Computed values

CaInAlCl4F2 (C2) | DFT-LDA | hole effective mass (harmonic mean over directions) 2.372 mₑ | ΔH_mix relative to CaInAlF6 (P312) and CaInAlCl6 (P312) -17.51 meV per atom
elemental barium-I, biaxially strained by +3% in the (001) plane | DFT (r2SCAN) | in-plane ρλ product 26.60 10⁻¹⁶ Ω m² | ρ × λ parallel to the c axis 29.30 10⁻¹⁶ Ω m² | E(ε) − E(0) 4.658 meV per atom | average in-plane normal stress (+ tensile, − compressive) 0.371 GPa
Fe4BiAs (Imma) | optB88-vdW | electronic DOS in a window of about ±0.4 eV centered on the Fermi energy 0.798 states/eV per atom | near-E_F spin polarization -28.04 % | maximum site-projected spin moment 2.655 μ_B
Cd2Zn3S4Se (Imm2) | DFT (PBEsol) | speed of sound (shear waves, polycrystal) 2.288 km s⁻¹ | θ_D^el 273.3 K
Nb5Cu (Cmmm) | hybrid DFT (HSE06) | lowest ω_opt(Γ) (< 0 if imaginary) 111.0 1/cm
AgCuNi2O4 (P-6m2) | DFT (PBEsol) | speed of sound (shear waves, polycrystal) 2.386 km s⁻¹ | θ_D^el 365.6 K
Cd4SnSiO8 (I-4) | DFT (r2SCAN) | lowest ω_opt(Γ) (< 0 if imaginary) 43.81 1/cm | average electronic part of the relative permittivity 3.840 | static refractive index n(0) averaged over directions 1.960
SrCaAsBr (R3m) | DFT (r2SCAN) | cell volume per atom 30.8 Å³/atom
B2Al4P5As (P3m1) | DFT-LDA | computed band gap E_g 0.41 eV
V2Mo3 (R-3m) | hybrid DFT (HSE06) | incompressibility 258 GPa
ordered W1.5Mo3.5Ta (Immm) | EAM (force field) | G_H 118.6 GPa | Young's modulus E in the Hill approximation 310.2 GPa | frequency of the highest optical mode at Γ in the computed cell 251.5 1/cm | ΔH_mix relative to WMo3 (Fm-3m) and WTa3 (Fm-3m) -34.61 meV per atom | Hill-averaged Poisson ratio 0.308 | polycrystalline longitudinal sound velocity 5.599 km s⁻¹
BaAuSn (P63/mmc) | hybrid DFT (HSE06) | incompressibility 43 GPa
Li3Ti3Ir3SnSi2 (Imm2), biaxially strained by +1.5% in the (100) plane | DFT (PBEsol) | computed band gap E_g 0.93 eV
NbSn3S7Se (P3m1) | r2SCAN+rVV10 | electronic DOS in a window of about ±0.4 eV centered on the Fermi energy 0.192 states/eV per atom
PdF2-type magnesium difluoride, under an applied pressure of 2 GPa | DFT (r2SCAN) (remark: without LO-TO splitting) | ω_max(Γ) 486 1/cm [experiment: MgF2 (P42/mnm) at ambient pressure: highest zone-centre phonon 515 cm⁻¹ (polarized Raman scattering at room temperature)]
Fr3TeSe (P-6) | PET-MAD-S 1.6 (machine-learned potential) (remark: doubtful) | G_H 5.62 GPa | Young's modulus E in the Hill approximation 15.08 GPa | elastic stiffness constant C11 21.45 GPa | elastic stiffness constant C12 13.60 GPa | elastic stiffness constant C13 13.21 GPa | elastic stiffness constant C33 20.55 GPa
Pd (Fm-3m), +3.6% uniaxial strain along [110] | DFT (PBEsol) | cell volume per atom 14.7 Å³/atom [experiment: unstrained Pd (Fm-3m): volume 14.75 Å³/atom (diffraction)]
Al4AsTe3 (I4/mmm) | SevenNet-0 (machine-learned potential) | lowest ω_opt(Γ) (< 0 if imaginary) -122.8 1/cm
La2Fe2Al2C (C2/m), biaxially strained by -0.8% in the (001) plane | DFT (r2SCAN) (remark: without LO-TO splitting) | ω_max(Γ) 828 1/cm
Zr2Ta3Ir (R-3m) | DFT (r2SCAN) | ρ × λ parallel to the c axis 16.67 10⁻¹⁶ Ω m²
EuAg4Sb2 (R-3m) | DFT (PBEsol) (remark: doubtful) | electronic DOS in a window of about ±0.2 eV centered on the Fermi energy 0.702 states/eV per atom
ordered Mg0.5Zn0.5O (I41/amd), under an applied pressure of 5 GPa | DFT (PBEsol) | computed direct gap E_g,dir 3.380 eV [experiment: Mg0.5Zn0.5O (alloy, P63mc): band gap 4.5 eV (film)]
Na2Hf3ZrN6 (Cm) | SOGGA (remark: doubtful: it includes the strain energy of another functional's geometry) | formation energy per atom -1.55 eV atom⁻¹
MnAu2Ga (Fm-3m) | PET-OMat-S (machine-learned potential) | incompressibility 106 GPa
TiNb2Mn3 (P4/mmm) | DFT (r2SCAN) (remark: without LO-TO splitting) | ω_max(Γ) 310 1/cm
MgFeNi2C (P4/mmm), -1.5% strain along the [100] axis, no transverse cell relaxation | PBEsol+SOC | computed band gap E_g 0.00 eV
ordered Mg0.5Zn0.5Te (P-4m2) | DFT (r2SCAN) | lattice thermal conductivity at 300 K, averaged over x, y and z 12.68 W/(m K) | κ_L perpendicular to c at 300 K 13.24 W/(m K) | c-axis lattice thermal conductivity at 300 K 11.55 W/(m K) | isotropic average of the lattice thermal conductivity tensor at 300 K in the absence of isotopic disorder 13.21 W/(m K)
ordered Sn0.375Ge0.625 (P-4m2), biaxially strained by -1.5% in the (110) plane | DFT (r2SCAN) | lowest ω_opt(Γ) (< 0 if imaginary) 51.25 1/cm
Cd2HgS2Te (Imm2) | hybrid DFT (HSE06) | computed band gap E_g 0.89 eV
Zr2N (Pnnm) | DFT (r2SCAN) | cell volume per atom 16.1 Å³/atom
Ba2AgAu4As3 (P-4m2) | mBEEF (remark: doubtful: it includes the strain energy of another functional's geometry) | formation energy per atom -0.65 eV atom⁻¹
MnIn2 (P4/mmm) | DFT (PBEsol) | polycrystalline longitudinal sound velocity 4.285 km s⁻¹ | speed of sound (shear waves, polycrystal) 2.481 km s⁻¹ | θ_D^el 300.1 K